crystal; symmetry; system; measured; theory; remark; result
monoclinic Al2SSeTe; #9; with the lattice vectors of Ga2TeSSe; -; GGA-PBEsol; -; "lowest zone-center optical phonon frequency (negative if imaginary) 48.65 1/cm; ⟨ε∞⟩ 5.689; n_avg (long-wavelength limit, mean over directions) 2.385"
hexagonal PdRh3; #187; -; -; PET-OMat-S (machine-learned potential); -; formation energy per atom 0.07 eV atom⁻¹
orthorhombic AsCo2LaSb; #42; -; -; WC; -; net magnetization 0.34 μB/atom
rhombohedral In2MgO6Sn; #146; -0.5% axial strain in the [1-100] direction; -; HSE; -; calculated lowest direct bandgap 3.523 eV
trigonal CaP2Zn2; #164; (0001) biaxial strain, ε∥ = +3%, ε⊥ = 0; -; HSE06@PBE; -; calculated bandgap energy 1.45 eV
trigonal Se7TaTeW3; #156; -; -; rVV10; -; bulk modulus B0 50 GPa
tetragonal In6LiZr; #123; -; -; r²SCAN; -; resistivity ρ at 300 K 26.6 μΩ cm
D019 SnTi3; -; -; -; GAM; -; N(E) within ~0.2 eV of EF 1.107 states/eV per atom
rhombohedral Bi2S2Se; #166; -0.8% axial strain in the [1-100] direction; -; HSE06+D3(BJ); -; calculated bandgap energy 1.20 eV
rhombohedral Pt3SSe2Te3; #146; -; -; LDA; doubtful: it includes the strain energy of another functional's geometry; mixing energy relative to Pt3SSe5 and Pt3STe5 in the R3 structure 6.352 meV/atom
tetragonal LaN4Sc3; #123; with the lattice vectors of YSc3N4; -; GGA-PBEsol; -; N(E) within ~0.2 eV of EF 0.153 states/eV per atom
cubic AsCu3S4; #215; +3% biaxial strain parallel to (111); unstrained AsCu3S4 (Pmn21): volume = 18.46 Å³/atom (diffraction); HSE12; -; volume per atom 19.2 Å3/atom